PBE+D3(BJ) gives magnesium orthosilicate (P-3m1) (uniaxial [0001] strain of +2%) a me* of 0.39 m0. SCAN gives dicobalt silicide (Pnma) an electronic density of states near the Fermi level (within about 0.4 eV) of 0.582 states/eV per atom, an electron spin polarization in an energy window around EF of -24.87 % and a maximum local spin moment of 1.023 μ_B. PBEsol predicts that ordered Ga0.5Al0.5P0.5Sb0.5 (Pmm2) (remark: doubtful: the gap is so narrow that the bands may be inverted) has a me* of 0.15 m0. PBE+D3(BJ) gives WSSe (P-6m2) (-2.4% isotropic strain within the (0001) plane) (remark: without LO-TO splitting) a highest phonon wavenumber at q = 0 (without LO–TO splitting) of 440 cm⁻¹. Experiment gives WSSe (Janus 2H-type monolayer, P3m1) a highest zone-centre phonon of 420 cm⁻¹ (monolayer, 298 K, Raman). MACE-MPA-0 (machine-learned potential) gives Co2PdNi (P-6m2) a G_VRH of 93.97 GPa, a modulus of elasticity (Hill average) of 244.4 GPa, a second-order elastic constant C11 of 338.5 GPa, a second-order elastic constant C12 of 161.6 GPa, a second-order elastic constant C13 of 116.7 GPa and a second-order elastic constant C33 of 371.7 GPa. PET-MAD-S 1.6+D3(BJ) (machine-learned potential) gives copper(I) chloride (P42/ncm) a mean atomic volume of 20.7 Å³/atom. Experimentally, CuCl (P63mc) has a volume of 21.25 Å³/atom (diffraction). PET-OMat-S (machine-learned potential) predicts that Ca3Ag3AsP2 (P3) has a mean atomic volume of 20.8 Å³/atom. PBEsol gives ordered Ga0.125Al0.875P (Pm) (uniaxial [010] strain of +2%, laterally clamped) a harmonic mean of the directional hole effective masses of 0.418 m0, a strain energy per atom of 3.797 meV/atom and an axial stress under uniaxial loading (tensile positive) of 2.937 GPa. PBEsol gives intermetallic TlIn2 (P6/mmm) a calculated density of 8.877 g/cm³, a mean distance to the closest neighbouring atom of 3.152 angstrom, an a of 5.299 angstrom, a cell parameter along the c axis of 3.338 angstrom and an average distance from the In site to its 11 nearest neighbors of 3.342 angstrom. PBE+D3(BJ) predicts that ordered CsZnSbSe0.5S2.5 (Cm) has a calculated lowest direct band-gap energy E_dir of 1.052 eV. PBEsol predicts that ordered CdS0.4Se0.6 (C2/m) ([100]–[010] shear strain: +2.25%) has an electronic density of states near the Fermi level (within about 0.2 eV) of 0.133 states/eV per atom, a strain energy per atom of 1.366 meV/atom and a stress in shear of 0.899 GPa. PBEsol gives HfSnO4 (P21212) (remark: doubtful: the cells may differ in a second way, such as a distortion that only some of them made, so their differences needn't come from the stated change) a heat of formation of -2.67 eV atom⁻¹. TPSS gives intermetallic Fe6PtNi (P4/mmm) (+2% isotropic strain within the (001) plane) an electronic density of states near the Fermi level (within about 0.2 eV) of 0.908 states/eV per atom, an electron spin polarization in an energy window around EF of -63.86 % and a maximum local spin moment of 2.749 μ_B. MACE-MPA-0 (machine-learned potential) gives ordered In0.5Ga0.25Al0.25Sb (P-4m2) a mean atomic volume of 32.8 Å³/atom. PET-OMat-S (machine-learned potential) predicts that ordered In0.5Al0.5P0.5Sb0.5 (Pmm2) (uniaxial [001] strain of +2.4%) has a minimum optical phonon frequency ω_min at the Γ point (imaginary modes negative) of 65.69 cm⁻¹. revPBE+D3(BJ) predicts that KBa4P3O (I4/mcm) (remark: doubtful: it includes the strain energy of another functional's geometry) has a heat of formation of -1.33 eV atom⁻¹. r2SCAN predicts that intermetallic Au2CuSn3 (R-3c) (4.5 GPa) (remark: doubtful: the average over energy may be far from the value at the Fermi level itself, and can even change the other way) has an electronic density of states near the Fermi level (within about 0.4 eV) of 0.315 states/eV per atom. PBEsol gives Hf4CN3 (Cmmm) (+1.5% uniaxial strain along [100]) a longest Hf–neighbour distance in the first coordination sphere of 2.288 angstrom and a mean transverse strain ε_trans of -0.349 %. PET-OMat-S (machine-learned potential) gives intermetallic RuIrCo (P3m1) (uniaxial [11-20] strain of +1%) a strain energy per atom of 1.706 meV/atom and an axial stress under uniaxial loading (tensile positive) of 4.062 GPa. rev-vdW-DF2 gives lanthanum ruthenium aluminum oxide (La2RuAlO6) (P4/mmm) (6 GPa) an electronic density of states near the Fermi level (within about 0.2 eV) of 0.348 states/eV per atom, an electron spin polarization in an energy window around EF of -4.12 % and a maximum local spin moment of 0.127 μ_B. PBE gives sodium bismuth lead oxide (NaBiPb2O6) (P4mm) a me* of 0.30 m0. PBE gives GePN3 (Amm2) a me* of 0.44 m0. revTPSS gives B2 MgRh a heat of formation of -0.36 eV atom⁻¹. PET-MAD-S 1.6 (machine-learned potential) predicts that SrCaPBr (P4/mmm) has a G_VRH of 33.73 GPa and a modulus of elasticity (Hill average) of 79.83 GPa. PBE predicts that GeSiN2O (Cm) (uniaxial [100] strain of -2%) has a calculated band gap Eg of 3.45 eV. PBEsol gives α-cristobalite SiO2 (P43212) (+2% uniaxial strain along [110]) a mean atomic volume of 12.9 Å³/atom. Experimentally, unstrained SiO2 (P41212) has a volume of 14.35 Å³/atom (diffraction). PET-OMat-S (machine-learned potential) predicts that cobalt iridium silicide (Co3Ir2Si10) (R-3m) (-1.6% isotropic strain within the (010) plane) has a strain energy per atom of 5.218 meV/atom and an average in-plane stress (tensile positive) of -3.814 GPa. HSE06@PBE predicts that Na4Au2SbAs (Amm2) (-1.5% biaxial strain in the (100) plane) has a calculated band gap Eg of 0.71 eV. r2SCAN gives cubic cesium tin bromide an a of 5.842 angstrom, a calculated density of 4.093 g/cm³, a mean distance to the closest neighbouring atom of 3.163 angstrom, a shortest Cs–X distance (X in the first shell) of 4.131 angstrom and a longest Cs–neighbour distance in the first coordination sphere of 4.131 angstrom. Experimentally, CsSnBr3 (Pm-3m) has a = 5.796 Å (cubic perovskite, synchrotron powder XRD). r²SCAN+rVV10 predicts that TaMo3As4 (P-6m2) has an electronic density of states near the Fermi level (within about 0.4 eV) of 0.396 states/eV per atom. PBE gives indium copper oxide (InCu7O4) (P2/m) (remark: doubtful) a heat of formation of -0.43 eV atom⁻¹. MACE-MPA-0 (machine-learned potential) gives lanthanum scandium aluminum oxide (LaScAl2O6) (I-42m) a mean atomic volume of 10.4 Å³/atom.